DFT results

SCAN run on CoPt2Si6 (P-3m1) finished: V/N = 14.5 Å³ per atom
N12 run on Ba2Tl2O5 (Ima2) finished: V/N = 18.0 Å³ per atom [experiment: Ba2Tl2O5 (Pnma): volume 18.17 Å³/atom (diffraction)]
BEEF-vdW run on B2 AuMg finished: V/N = 18.5 Å³ per atom [experiment: volume 17.31 Å³/atom (diffraction)]
DFT-r2SCAN run on hexagonal SrPtSb (#194) finished: V/N = 27.2 Å³ per atom
AM05 run on In4NP2As (P-4m2) finished: V/N = 23.2 Å³ per atom
DFT-PBEsol run on rhombohedral ordered InP0.2Sb0.8 (#160), (0001)-plane biaxial strain: -3% finished: V/N = 31.4 Å³ per atom
DFT-PBEsol run on NaCl-type MgSe, uniaxial strain ∥ [001]: -1.2% finished: V/N = 20.0 Å³ per atom
DFT-r2SCAN run on rhombohedral TaV2MoO6 (#146) (remark: doubtful) finished: V/N = 11.0 Å³ per atom
DFT-r2SCAN run on Ga2AlB2Sb5 (R3m) finished: V/N = 24.5 Å³ per atom
DFT-r2SCAN run on cubic BaTe (#221), at 1.5 gigapascals finished: V/N = 36.7 Å³ per atom [experiment: BaTe (Fm-3m) at ambient pressure: volume 42.62 Å³/atom (diffraction)]
mBEEF run on hexagonal VIrRh (#194) finished: V/N = 13.4 Å³ per atom
DFT-r2SCAN run on tetragonal Ge2C (#141) finished: V/N = 15.2 Å³ per atom
DFT-r2SCAN run on orthorhombic BaTl2Te4 (#66) finished: V/N = 39.7 Å³ per atom
r2SCAN+rVV10 run on tetragonal ScTi2Fe3 (#123) finished: V/N = 13.2 Å³ per atom
DFT-PBEsol run on tetragonal ScPtNiIn (#119) finished: V/N = 16.1 Å³ per atom
DFT-HSE06 run on trigonal In2Ga2Sb3As (#156), (0001)-plane biaxial strain: +3% finished: V/N = 31.9 Å³ per atom
SCAN+rVV10 run on CaGeSe2 (Pm) finished: V/N = 25.0 Å³ per atom
HSE06+D3(BJ) run on orthorhombic VNO2F6 (#65), at 3 gigapascals finished: V/N = 11.4 Å³ per atom
DFT-r2SCAN run on monoclinic Sr2ThLi2S5 (#12) finished: V/N = 23.3 Å³ per atom
DFT-PBEsol run on tetragonal LiBaTlSb2 (#119) finished: V/N = 30.0 Å³ per atom
DFT-PBEsol run on monoclinic Cd2Pb2BiAs3 (#5) finished: V/N = 31.4 Å³ per atom
DFT (LDA) run on cubic NbCoPb (#216) finished: V/N = 17.5 Å³ per atom
DFT-PBEsol run on orthorhombic CdZn4Se3Te2 (#44) finished: V/N = 25.6 Å³ per atom
DFT-HSE06 run on cubic ordered CoSn1.5Ge0.5 (#224) finished: V/N = 17.9 Å³ per atom
r2SCAN+D3(BJ)-ATM run on orthorhombic ZrTiHf2O8 (#21) finished: V/N = 13.4 Å³ per atom
SOGGA11 run on Ce2Mn2SiGe (P4mm) finished: V/N = 19.3 Å³ per atom
DFT-r2SCAN run on hexagonal Ti3AsN2 (#194) finished: V/N = 11.7 Å³ per atom
DFT-r2SCAN run on orthorhombic BaTiO3 (#38) finished: V/N = 13.0 Å³ per atom [experiment: volume 12.85 Å³/atom (diffraction)]
HISS run on trigonal GeTe2 (#164) finished: V/N = 26.8 Å³ per atom
DFT-HSE06 run on orthorhombic Ti3VCN (#44) finished: V/N = 12.2 Å³ per atom
DFT-HSE06 run on rhombohedral NaAg2AlF6 (#148) finished: V/N = 12.9 Å³ per atom
DFT-r2SCAN run on tetragonal Tl2BaPtO4 (#119) finished: V/N = 17.7 Å³ per atom